First-principles data

Task: estimate the r2SCAN+U result for MgTi₂O₄ (space group I4₁/a, tetragonal).
Answer: density 3.89 g/cm³ and energy above competing phases -13 meV/atom
When MgTi2O4 (spinel, Fd-3m) is measured, the density is 4.05 g/cm³ (pycnometry).

Task: estimate the r2SCAN+U result for BiMnO3 (space group C2/c).
Answer: volume 12.5 Å³/atom

Q: What does DFT-r2SCAN give for CuIn₂GeO₆ (space group Amm2, orthorhombic) (remark: the magnetic order is undecided)?
A: The largest atomic moment is 0.68 μB, the magnetisation is 0.03 T, the size of the spin polarisation at Fermi level is 41 % and the lead of parallel spins over the best other order is -1 meV per magnetic atom.

Task: estimate the r2SCAN+U result for Cu₂MoO₅ (space group Cmce, orthorhombic).
Answer: density 4.66 g/cm³ and energy above competing phases 41 meV/atom

Q: What does DFT-r2SCAN give for B2 ScPt (space group Pm-3m)?
A: The volume is 17.7 Å³/atom.
Experiment gives it a volume of 17.48 Å³/atom (diffraction).

Q: What does r2SCAN+rVV10 give for TbInZrS₅ (space group Pnma, orthorhombic)?
A: The formation energy is -1.58 eV/atom.

Q: What does DFT-r2SCAN give for Ta3W (space group P4/nmm)?
A: The formation energy is -0.05 eV/atom.

Task: estimate the r2SCAN+rVV10 result for Na₃CdBiO (space group Cmcm, orthorhombic).
Answer: density 5.19 g/cm³, cohesive energy 2.51 eV/atom and states at Fermi level 0.009 per eV per atom